{"compound": "Sr2RuMnO6", "space_group": "I4/m", "method": "GGA-PBEsol", "remark": "not the ground state", "average volume per atom [A^3/atom]": 11}
{"compound": "In4C2SSe", "space_group": "#82", "method": "r²SCAN", "average volume per atom [A^3/atom]": 21}
{"compound": "InSmTe2", "space_group": "#166", "method": "PET-OMat-S (machine-learned potential)", "average volume per atom [A^3/atom]": 35}
{"compound": "V3TaTi2C4", "space_group": "#164", "system": "pressure: 16 GPa", "method": "HISS", "remark": "doubtful: the cell isn't fully relaxed", "average volume per atom [A^3/atom]": 11}
{"compound": "Cu2InGaTe4", "space_group": "I-42m", "method": "GGA-PBEsol", "average volume per atom [A^3/atom]": 28}
{"compound": "Mn4LaCaAs4", "space_group": "#123", "method": "HSE", "average volume per atom [A^3/atom]": 22}
{"compound": "CaPbTl2Se2Cl2", "space_group": "R3m", "method": "rev-vdW-DF2", "average volume per atom [A^3/atom]": 30}
{"compound": "C11H6ClO3P", "space_group": "#2", "system": "pressure: 4.5 GPa", "method": "LDA", "average volume per atom [A^3/atom]": 9, "measured": "C11H6ClO3P (P-1) at ambient pressure: volume 11.48 Å³/atom (143 K, diffraction)"}
{"compound": "Pb5SSe2Te2", "space_group": "R3m", "method": "GGA-PBEsol", "average volume per atom [A^3/atom]": 30}
{"compound": "Cs2PbZn2S4", "space_group": "C2/m", "system": "-0.8% biaxial strain in the (001) plane", "method": "GGA-PBEsol", "average volume per atom [A^3/atom]": 26}
{"compound": "FePd8Cu2", "space_group": "C2/m", "system": "+1% biaxial strain in the (001) plane", "method": "MACE-MPA-0 (machine-learned potential)", "average volume per atom [A^3/atom]": 15}
{"compound": "LiZr3C2", "space_group": "P63/mmc", "method": "GGA-PBEsol", "average volume per atom [A^3/atom]": 17}